DFT results

Formula, Space group, Theory, Bulk modulus [GPa], experiment
tetragonal titanium osmium iridium germanide (Ti2OsIr2Ge2), "I-42d, #122", r2SCAN meta-GGA, 222, -
monoclinic sodium lanthanum sulfide (NaLaS2), "C2/m, #12", r2SCAN meta-GGA, 45, -
trigonal intermetallic Y23Ir20, "P-3m1, #164", r2SCAN meta-GGA, 115, -
trigonal BaCaSiO4, "P3, #143", r2SCAN meta-GGA, 90, -
S3O7, P1, r2SCAN meta-GGA, 6, -
triclinic LiPb4GdTh6Cl36, "P1, #1", r2SCAN+rVV10, 18, -
AuReN2, P63/mmc, GGA-PBEsol, 281, -
rhombohedral Cd2TeS, "R3m, #160", r2SCAN meta-GGA, 47, -
hexagonal titanium tin oxide (TiSnO3), "P6322, #182", r2SCAN+rVV10, 44, TiSnO3 (R-3): bulk modulus = 23 GPa (synchrotron powder diffraction in a diamond anvil cell to 19 GPa)
rhombohedral thallium lead aluminum oxide (Tl3PbAl7O13), "R3c, #161", r2SCAN meta-GGA, 40, -
hexagonal zirconium tungsten nitride (Zr15WN16), "P-6m2, #187", r2SCAN meta-GGA, 265, -
Hf2Zr3TaC3N3, P2/m, GGA-PBEsol, 275, -
rhombohedral ScBe4C2N, "R3m, #160", r2SCAN meta-GGA, 202, -
cubic Ba4Cu3O6(SO4), "I-43m, #217", r2SCAN+U, 96, -
tetragonal Al4SiC4, "I-42m, #121", r2SCAN meta-GGA, 168, "Al4SiC4 (P63mc): bulk modulus = 182 GPa (powder, 295 K, energy-dispersive synchrotron X-ray diffraction to 6 GPa)"
tetragonal scandium rhodium silicide (ScRh4Si2), "P42/mnm, #136", GGA-PBEsol, 213, -
monoclinic nickel iridium phosphide (NiIrP6), "C2/m, #12", r2SCAN meta-GGA, 147, -
orthorhombic potassium palladium telluride (K2PdTe2), "Immm, #71", r2SCAN+rVV10, 27, -
orthorhombic lithium manganese iron oxide (Li2MnFeO4), "Imma, #74", r2SCAN+U, 129, -
monoclinic rubidium tungsten oxide (Rb3W2O8), "P2/c, #13", r2SCAN meta-GGA, 25, -
monoclinic Sr(NO3)2, "P21/c, #14", r2SCAN+rVV10, 31, Sr(NO3)2 (Pa-3): bulk modulus = 33.7 GPa (at 293 K)
ReTeS, F-43m, r2SCAN+rVV10, 86, -
cubic iron aluminum silicide (Fe4AlSi3), "Im-3m, #229", r2SCAN meta-GGA, 257, -
Li4Ca3Si2N6, C2/c, r2SCAN meta-GGA, 100, -